Simulation summary

formula  space group  case  method  computed direct band gap [eV]  observed
B1 CdS  -  -  r2SCAN  2.403  CdS (P63mc): band gap 2.45 eV (298 K)
cubic Li3Sb  -  -  HSE06@PBE  3.163  Li3Sb (Fm-3m): smallest direct gap 3.1 eV (film, optical)
HgMgS2  P-4m2  -1% uniaxial strain along [001]  PBE+D3(BJ)  1.097  -
InScGa2N4  P4mm  -  HSEsol  2.102  -